Calculated properties

Task: estimate the r²SCAN result for CeTh3O8 (Cmmm).
Answer: volume 14 Å³/atom

Task: estimate the r2SCAN+U result for LiCrV₃O₅ (P2₁/m, no. 11).
Answer: theoretical least direct gap 0.95 eV

Task: estimate the r2SCAN+U result for LiCoPO₄ (Pc, no. 7).
Answer: energy of formation -2.2 eV/atom

Task: estimate the GGA-PBE result for MnCo₃NiGa₃ (R-3m, no. 166).
Answer: volume 12 Å³/atom

Q: What does r2SCAN+U give for Ac₂NiTcO₆ (P2/c, no. 13)?
A: The volume is 13 Å³/atom.

Q: What does r2SCAN+rVV10 give for RbSnAs (P6₃mc, no. 186)?
A: The energy of formation is -0.5 eV/atom.

Q: What does r2SCAN+rVV10 give for CsK₂BP₂ (I4/mmm, no. 139)?
A: The volume is 33 Å³/atom.

Q: What does r2SCAN+rVV10 give for Ga₂ZrI₆ (R-3, no. 148)?
A: The net moment is 0.0 μB/atom.

Task: estimate the r²SCAN result for MnPtO₂ (C2/m, no. 12).
Answer: largest atomic moment 3.23 μB, magnetisation 0.00 T, size of the spin polarisation at Fermi level 0.0 % and lead of parallel spins over the best other order -35.4 meV per magnetic atom

Task: estimate the r²SCAN result for RhSn₄ (P3₁21, no. 152).
Answer: density 8.23 g/cm³, energy above competing phases 25 meV/atom, cohesive energy 3.92 eV/atom and states at Fermi level 0.35 per eV per atom

Q: What does r²SCAN give for K₄Nb₃O₈(OH)₂ (Amm2, no. 38)?
A: The bulk modulus is 113 GPa.

Q: What does r2SCAN+U give for Rb₂NiPdF₆ (I4/mmm, no. 139)?
A: The volume is 15 Å³/atom.

Q: What does GGA-PBEsol give for CaCdZn (P-6m2, no. 187)?
A: The density is 5.29 g/cm³ and the states at Fermi level is 0.63 per eV per atom.

Q: What does r2SCAN+U give for NiMnAl₂O₆ (R3, no. 146)?
A: The largest atomic moment is 2.67 μB, the magnetisation is 0.13 T and the lead of parallel spins over the best other order is -3.4 meV per magnetic atom.

Q: What does r²SCAN give for U2IrGe2 (C2/m) (remark: the magnetic order is undecided)?
A: The largest atomic moment is 2.34 μB, the magnetisation is 0.57 T, the size of the spin polarisation at Fermi level is 73 % and the lead of parallel spins over the best other order is 3 meV per magnetic atom.

Task: estimate the GGA-PBE result for Zr₄VSi₃ (I4/mcm, no. 140).
Answer: energy of formation -0.8 eV/atom

Task: estimate the GGA-PBE result for YZn₃ (Pnma, no. 62).
Answer: volume 19 Å³/atom
In the lab, it shows a volume of 18.62 Å³/atom (diffraction).

Q: What does r²SCAN give for PaCo2Si2 (I4/mmm)?
A: The density is 9.31 g/cm³, the energy above competing phases is 197 meV/atom, the cohesive energy is 5.55 eV/atom and the states at Fermi level is 0.84 per eV per atom.

Q: What does r²SCAN give for LiHf₂N (P6₃/mmc, no. 194)?
A: The net moment is 0.0 μB/atom.

Task: estimate the r²SCAN result for Lu₂MnPt₂ (Cmce, no. 64).
Answer: energy of formation -1.0 eV/atom

Q: What does r²SCAN give for LaPdSn (Imm2, no. 44)?
A: The shear modulus is 30 GPa and the Young's modulus is 80 GPa.

Task: estimate the r²SCAN result for VF₄ (P2₁/c, no. 14).
Answer: largest atomic moment 0.74 μB, magnetisation 0.00 T and lead of parallel spins over the best other order -10 meV per magnetic atom

Task: estimate the HSE result for Na₂AgAs (Cmcm, no. 63).
Answer: theoretical band gap 1.2 eV

Q: What does r²SCAN give for LiMnCrF₆ (R3, no. 146)?
A: The density is 3.53 g/cm³ and the cohesive energy is 4.52 eV/atom.
In experiments on LiMnCrF6 (trigonal, P321), the density is 3.698 g/cm³ (X-ray density).